HSE06 predicts that ZrWMo2O8 [Cmc21] has a volume of 12.1 Å³ per atom.
r²SCAN predicts that Fe₃Rh₂Ir₃ [P4/mmm] has a volume of 13.3 Å³ per atom.
r²SCAN gives Mn₃FeGe₂ [Ibam] a volume of 14.6 Å³ per atom.
r²SCAN predicts that LiMoN₂ [R3m] has a volume of 9.6 Å³ per atom.
r²SCAN predicts that Cu₃Zn₂S₅ [R3m] has a volume of 18.1 Å³ per atom.
As measured, MnPd (P4/mmm) has a volume of 14.84 Å³/atom (diffraction). r²SCAN gives L10 MnPd a volume of 14.7 Å³ per atom.
r²SCAN+rVV10 gives La₂O₂Te₃I₂ [P-3m1] a volume of 29.7 Å³ per atom.
r²SCAN gives Hf₂ZrB₄N [R-3m] a volume of 10.5 Å³ per atom.